Calculated properties

Calculations on Sc$_{4}$PTe$_{4}$ (space group C2/m) with OFR2 yield a density of states within about 0.2 eV of the Fermi level of 0.367 states/eV per atom.

Calculations on Al$_{2}$NP (space group Cm) (uniaxial strain ε = -3% along [100]) with PBEsol yield a volume of 14 Å³ per atom.

Calculations on SnO2 (space group Pbca) with LDA yield a calculated smallest direct gap of 1.282 eV. When SnO2 (P42/mnm) is measured, the band gap is 3.7 eV (n-type).

With PBEsol, we obtain for Pt2Mo-type VNi$_{2}$ (space group Immm) (-1.6% isotropic strain within the (001) plane) a lowest optical phonon at the zone centre (negative if imaginary) of 202.1 cm⁻¹.

With PBEsol, we obtain for HgCdSTe (space group P3m1) an energy of formation of -0.3 eV per atom.

With MS-PBEl, we obtain for ZrAgCu (space group P$\bar{6}$m2) an energy of formation of -0.1 eV per atom.

Calculations on Mg2Cd3Se5 (space group I-4m2) (-0.5% biaxial strain in the (001) plane) with optB86b-vdW yield a calculated band gap of 1.2 eV.

With r2SCAN+D3(BJ), we obtain for GeO2 (space group Ibam) (at 6 GPa) a lowest optical phonon at the zone centre (negative if imaginary) of 151.0 cm⁻¹.

With SevenNet-l3i5+D3(BJ) (machine-learned potential), we obtain for CsAcSSe (space group R3m) an elastic constant C44 of 12.39 GPa, a transverse speed of sound in a polycrystal of 1.576 km/s and an elastic Debye temperature of 159.6 K.

Calculations on Sr$_{2}$CuInO$_{3}$S (space group P4/nmm) ((001) in-plane biaxial strain of +1.6%, no out-of-plane cell relaxation) with PBEsol (remark: without LO-TO splitting) yield a top optical phonon of 600 cm⁻¹.

With r2SCAN+SOC, we obtain for SrMgAuSi2 (space group F222) a volume of 20 Å³ per atom.

With mTASK, we obtain for ZnO (space group P3m1) a calculated band gap of 2.0 eV. Measurements on ZnO (wurtzite, P63mc) find a band gap of 3.44 eV (direct, low temperature).

Calculations on CeTaSbO (space group P4/nmm) with PBEsol (remark: without LO-TO splitting) yield a top optical phonon of 407 cm⁻¹.

Calculations on rock-salt CdS (uniaxial strain ε = +4.5% along [001]) with r2SCAN (remark: without LO-TO splitting) yield a top optical phonon of 163 cm⁻¹. As measured, CdS (F-43m) has a highest zone-centre phonon of 246 cm⁻¹ (film, 4.1 nm, 100 K, in situ resonant Raman).

With r2SCAN, we obtain for SrSnO3 (space group Imma) (+4.5% shear strain between [001] and [100]) a mean distance to the nearest neighbour of 2.146 Å, a shortest distance from Sr to its first shell of neighbours of 2.533 Å and a longest distance from Sr to its first shell of neighbours of 2.693 Å.

With PBEsol+D3(BJ), we obtain for ordered Ba$_{2.5}$Sr$_{0.5}$BPO$_{3}$ (space group P$\bar{6}$m2) (remark: doubtful: it includes the strain energy of another functional's geometry) an energy of mixing from Sr3BPO3 and Ba3BPO3 in the P63/mmc structure of -0.950 meV/atom.

Calculations on AuTaO3 (space group R-3c) (on the lattice of AgTaO3) with r2SCAN (remark: doubtful: two programs disagree under PBEsol) yield a lowest optical phonon at the zone centre (negative if imaginary) of -50.89 cm⁻¹.

With SevenNet-l3i5+D3(BJ) (machine-learned potential), we obtain for SnSTe (space group I212121) (-1% uniaxial strain along [100]) (remark: doubtful: it relaxed to a cell whose proportions differ from the given one's by over 8%; without LO-TO splitting) a top optical phonon of 294 cm⁻¹.

Calculations on 1T-SnSe$_{2}$ (space group P$\bar{3}$m1) (uniaxial strain ε = +1.5% along [11$\bar{2}$0]) with rVV10 yield a lowest optical phonon at the zone centre (negative if imaginary) of 117.7 cm⁻¹.

With SCAN+rVV10, we obtain for fergusonite LuNbO$_{4}$ (remark: doubtful: it includes the strain energy of another functional's geometry) an energy of formation of -3.5 eV per atom.

With r2SCAN, we obtain for Cs$_{2}$HgGeSe$_{4}$ (space group I$\bar{4}$2m) an energy of formation of -0.8 eV per atom.

With LDA, we obtain for InAu2ZnAl (space group P3m1) a volume of 18 Å³ per atom.

Calculations on Sc$_{2}$BaSnO$_{6}$ (space group R3) with WC yield a calculated smallest direct gap of 3.110 eV.

With PBEsol+DMFT, we obtain for Co2Pt2IrAl (space group P4mm) (on the lattice of Co2Pt2NiAl) a largest lasting moment of a d shell in the paramagnet of 1.305 μB, a largest instantaneous moment of a d shell of 1.811 μB and a mass enhancement of the quasiparticles of 2.272.